Crystal, Space group, Functional, Remark, Result, measured
PbSnCs₄Cl₁₂, P4/mmm, PET-OMAD-S (machine-learned potential), -, G_VRH 6.10 GPa; Young's modulus (Voigt–Reuss–Hill average) 15.14 GPa; max. Γ phonon freq. (computed cell) 297.4 cm-1; ΔH_mix relative to Cs₂PbCl₆ (Fm3̄m) and Cs₂SnCl₆ (Fm3̄m) -0.372 meV atom⁻¹; νH 0.241; polycrystalline longitudinal sound velocity 2.170 km s⁻¹, -
ZnMg₄O₅, I4/m, PBEsol, -, G_VRH 113.2 GPa; Young's modulus (Voigt–Reuss–Hill average) 276.7 GPa; C11 300.2 GPa; C12 92.93 GPa; C13 104.6 GPa, -
SnSi₂Ge₃, Cmc2₁, GFN1-xTB (tight binding), -, "G_VRH 32.40 GPa; Young's modulus (Voigt–Reuss–Hill average) 85.07 GPa; max. Γ phonon freq. (computed cell) 351.0 cm-1; ΔH_mix relative to SiGe (P63mc) and SnGe (P63mc) -45.50 meV atom⁻¹; νH 0.313; hardness (Vickers, empirical estimate) 4.893 GPa", -
Mo₃TaN₄, P6̄m2, PET-OMat-S (machine-learned potential), -, G_VRH 223.5 GPa; Young's modulus (Voigt–Reuss–Hill average) 554.6 GPa; C11 611.2 GPa; C12 226.4 GPa; C13 193.0 GPa; C33 771.6 GPa, -
Co₄Ti₄Sb₃As, P4̄3m, MACE-MPA-0+D3(BJ) (machine-learned potential), -, G_VRH 83.22 GPa; Young's modulus (Voigt–Reuss–Hill average) 218.1 GPa; max. Γ phonon freq. (computed cell) 295.9 cm-1; ΔH_mix relative to TiCoSb (F4̄3m) and TiCoAs (F4̄3m) 6.181 meV atom⁻¹; νH 0.310; polycrystalline longitudinal sound velocity 6.348 km s⁻¹, -
cubic BaSnO3, Pm-3m, PBEsol, -, G_VRH 97.00 GPa; Young's modulus (Voigt–Reuss–Hill average) 239.6 GPa; C11 281.6 GPa; C12 84.93 GPa; C44 96.11 GPa; νH 0.235, "shear modulus 99.9 GPa (ceramic, 298 K, 95% dense), Young's modulus 244 GPa (powder, ultrasonic pulse-echo), Poisson's ratio 0.22 (ceramic, 298 K, 95% dense, derived from measured E and G)"
In4Te3S3, P1, SevenNet-0+D3(BJ) (machine-learned potential), -, G_VRH 7.08 GPa; Young's modulus (Voigt–Reuss–Hill average) 19.44 GPa; max. Γ phonon freq. (computed cell) 297.3 cm-1; ΔH_mix relative to In₂S₃ (Imm2) and In₂Te₃ (Imm2) 18.89 meV atom⁻¹; νH 0.373; polycrystalline longitudinal sound velocity 2.576 km s⁻¹, -
ZnMg₃Ge₄O₁₂, C2, SevenNet-l3i5 (machine-learned potential), -, G_VRH 59.39 GPa; Young's modulus (Voigt–Reuss–Hill average) 150.9 GPa; max. Γ phonon freq. (computed cell) 796.6 cm-1; ΔH_mix relative to MgGeO₃ (C2/c) and ZnGeO₃ (C2/c) 1.788 meV atom⁻¹; νH 0.270; polycrystalline longitudinal sound velocity 6.455 km s⁻¹, -
Hg₃Cd₂Se₂Te₃, Cm, PBE, -, G_VRH 13.48 GPa; Young's modulus (Voigt–Reuss–Hill average) 36.12 GPa; νH 0.339; polycrystalline longitudinal sound velocity 2.878 km s⁻¹; polycrystalline transverse sound velocity 1.419 km s⁻¹; Debye temperature from elastic constants 146.6 K, -
chalcopyrite ZnSiAs₂, -, r2SCAN, -, G_VRH 48.60 GPa; Young's modulus (Voigt–Reuss–Hill average) 120.4 GPa; C11 122.4 GPa; C12 52.03 GPa; C13 55.76 GPa; C33 119.2 GPa, -
VTaN₂, Imm2, MACE-MPA-0 (machine-learned potential), -, G_VRH 122.8 GPa; Young's modulus (Voigt–Reuss–Hill average) 326.1 GPa, -
Au₃Co, Pm3̄m, EAM (force field), not the ground state, G_VRH 42.45 GPa; Young's modulus (Voigt–Reuss–Hill average) 118.1 GPa; ΔH_mix from the Fm3̄m end members Au and Co -19.95 meV atom⁻¹; νH 0.391; polycrystalline longitudinal sound velocity 3.685 km s⁻¹; polycrystalline transverse sound velocity 1.562 km s⁻¹, -
InAlB₆P₄Sb₄, Cm, PET-OMat-S (machine-learned potential), -, G_VRH 37.83 GPa; Young's modulus (Voigt–Reuss–Hill average) 96.53 GPa; max. Γ phonon freq. (computed cell) 786.3 cm-1; ΔH_mix relative to InB₃P₂Sb₂ (Pm) and AlB₃P₂Sb₂ (Pm) 4.809 meV atom⁻¹, -
ScInO3, R3c, MACE-MPA-0+D3(BJ) (machine-learned potential), -, G_VRH 73.28 GPa; Young's modulus (Voigt–Reuss–Hill average) 192.2 GPa; C11 283.4 GPa; C12 141.7 GPa; C13 110.9 GPa; C33 242.9 GPa, -
NiPdFeMn, P4mm, SevenNet-0 (machine-learned potential), -, G_VRH 47.84 GPa; Young's modulus (Voigt–Reuss–Hill average) 122.3 GPa; C11 169.8 GPa; C12 38.69 GPa; C13 74.56 GPa; C33 115.6 GPa, -
ZnCd₃SeSTe₂, Cm, r2SCAN, -, G_VRH 17.15 GPa; Young's modulus (Voigt–Reuss–Hill average) 46.14 GPa; max. Γ phonon freq. (computed cell) 252.1 cm-1; ΔH_mix relative to Cd₃ZnSe₂Te₂ (Cmm2) and Cd₃ZnS₂Te₂ (Cmm2) 0.882 meV atom⁻¹; νH 0.345; polycrystalline longitudinal sound velocity 3.647 km s⁻¹, -